{"formula": "TaTiVSnS8", "sg": "P2/m", "xc": "HSE06+D3(BJ)", "net magnetic moment μ [μ_B/atom]": 0.17}
{"formula": "NiRh3Co4 intermetallic", "sg": "P4mm", "case": "-1.5% strain applied along the [110] axis", "xc": "GAM", "net magnetic moment μ [μ_B/atom]": 1.30}
{"formula": "BaSr3Ce2O6", "sg": "C2", "xc": "PBEsol+SOC", "net magnetic moment μ [μ_B/atom]": 0.16}
{"formula": "Co3Al2 intermetallic", "sg": "P4/mmm", "case": "+1% biaxial strain parallel to (001)", "xc": "OFR2", "net magnetic moment μ [μ_B/atom]": 0.44}
{"formula": "Ba3Ta2CrO9 (barium tantalum chromium oxide)", "sg": "P-3m1", "case": "under uniaxial strain of +2% in the [0001] direction, other dimensions fixed", "xc": "r2SCAN-L", "net magnetic moment μ [μ_B/atom]": 0.13}
{"formula": "Y3MnAl3SiGe", "sg": "P-6", "case": "spin-polarized, FM", "xc": "DFT (LDA)", "net magnetic moment μ [μ_B/atom]": 0.17}
{"formula": "FeCo2Ga intermetallic", "sg": "P4/mmm", "xc": "DFT-r2SCAN", "net magnetic moment μ [μ_B/atom]": 1.27, "measured": "FeCo2Ga (Fm-3m): saturation moment per atom = 1.292 μB"}
{"formula": "NbCo2", "sg": "P63/mmc", "case": "+1.6% biaxial strain in the (0001) plane", "xc": "HISS", "remark": "doubtful: the cells may be in different spin or electronic states, so their differences needn't come from the stated change", "net magnetic moment μ [μ_B/atom]": 1.59}
{"formula": "MnIrNiAl intermetallic", "sg": "Pmmm", "xc": "DFT-r2SCAN", "remark": "doubtful: it relaxed to a cell whose proportions differ from the given one's by over 8%", "net magnetic moment μ [μ_B/atom]": 1.17}
{"formula": "Cr2OSeBr2", "sg": "Pmmn", "case": "1 GPa", "xc": "mBEEF", "net magnetic moment μ [μ_B/atom]": 1.00}
{"formula": "La2FeAlO6", "sg": "C2/m", "case": "+2% biaxial strain in the (001) plane", "xc": "DFT-r2SCAN", "net magnetic moment μ [μ_B/atom]": 0.50}
{"formula": "Ce2GeCl2", "sg": "P-3m1", "case": "6 GPa", "xc": "PBEsol+SOC", "net magnetic moment μ [μ_B/atom]": 0.33}
{"formula": "NdAs2O4Cl", "sg": "P4/mmm", "xc": "sX-LDA", "net magnetic moment μ [μ_B/atom]": 0.37}
{"formula": "Mn2N (manganese nitride)", "sg": "P-31m", "case": "parallel (FM) spin order", "xc": "DFT-r2SCAN", "net magnetic moment μ [μ_B/atom]": 1.67}
{"formula": "TiFe2Al", "sg": "P4/mmm", "case": "-2.25% biaxial strain in the (100) plane", "xc": "WC", "net magnetic moment μ [μ_B/atom]": 0.03, "measured": "unstrained TiFe2Al (phase not stated): saturation moment per atom = 0.0275 μB (4.2 K)"}
{"formula": "CrRh6Ag intermetallic", "sg": "P4/mmm", "xc": "MS-PBEl", "net magnetic moment μ [μ_B/atom]": 0.13}
{"formula": "cubic CuZrF6", "sg": "Fm-3m", "xc": "HSE06+D3(BJ)", "net magnetic moment μ [μ_B/atom]": 0.12}
{"formula": "YCo2P2 (yttrium cobalt phosphide)", "sg": "I4/mmm", "xc": "DFT-HSE06", "net magnetic moment μ [μ_B/atom]": 0.35}
{"formula": "NbFe2 intermetallic", "sg": "Fd-3m", "xc": "r2SCAN+SOC", "net magnetic moment μ [μ_B/atom]": 1.47}
{"formula": "LiSc2RuO6 (lithium scandium ruthenium oxide)", "sg": "C2/m", "xc": "DFT-PBEsol", "net magnetic moment μ [μ_B/atom]": 0.29}
{"formula": "PuB12", "sg": "Fm-3m", "case": "+2% uniaxial strain along [001]", "xc": "DFT-PBEsol", "net magnetic moment μ [μ_B/atom]": 0.32}
{"formula": "Rh5Co intermetallic", "sg": "P-3m1", "case": "(0001) biaxial strain, ε∥ = +1%, ε⊥ = 0", "xc": "DFT-r2SCAN", "net magnetic moment μ [μ_B/atom]": 0.46}
{"formula": "murdochite-type Mg6MnO8", "xc": "B3LYP", "net magnetic moment μ [μ_B/atom]": 0.20}
{"formula": "EuZnBi intermetallic", "sg": "P63/mmc", "xc": "DFT-r2SCAN", "net magnetic moment μ [μ_B/atom]": 2.41}